Computed values

Task: estimate the PET-MAD-S 1.6 (machine-learned potential) result for MnP-type MoAs [Pnma] (uniaxial [010] strain of +1.5%).
Answer: average volume per atom 16.5 Å³ per atom

Task: estimate the PBEsol result for Al₄ZrNb [F4̄3m].
Answer: average volume per atom 16.4 Å³ per atom

Q: What does N12 give for TiZr₃Se [Pm3̄m]?
A: The average volume per atom is 23.4 Å³ per atom.

Task: estimate the rVV10 result for FeBr₃ [R3̄] (at a pressure of 2 GPa).
Answer: average volume per atom 25.0 Å³ per atom

Task: estimate the r2SCAN result for PbFe₅ [P4/mmm] (non-spin-polarized).
Answer: average volume per atom 12.5 Å³ per atom

Q: What does r2SCAN give for ReNb [Cmmm]?
A: The average volume per atom is 16.1 Å³ per atom.

Task: estimate the r2SCAN result for InNbO4 [P-1].
Answer: average volume per atom 11.6 Å³ per atom
Measurements on InNbO4 (P2/c) find a volume of 11.96 Å³/atom (diffraction).

Q: What does HISS give for GaAg₃Sr₄ [Pmm2]?
A: The average volume per atom is 32.7 Å³ per atom.

Task: estimate the PBEsol result for NbHfSi₄C₆ [Cm].
Answer: average volume per atom 11.7 Å³ per atom

Q: What does EAM (force field) give for Al₃Cu₁₀Ni [P3m1] (at a pressure of 16 GPa)?
A: The average volume per atom is 11.1 Å³ per atom.

Task: estimate the MACE-MPA-0 (machine-learned potential) result for Ru₃ZrN₄ [Cmmm] (at a pressure of 3 GPa).
Answer: average volume per atom 10.4 Å³ per atom

Task: estimate the PBEsol result for UNa₄O₅ [I4/m].
Answer: average volume per atom 13.1 Å³ per atom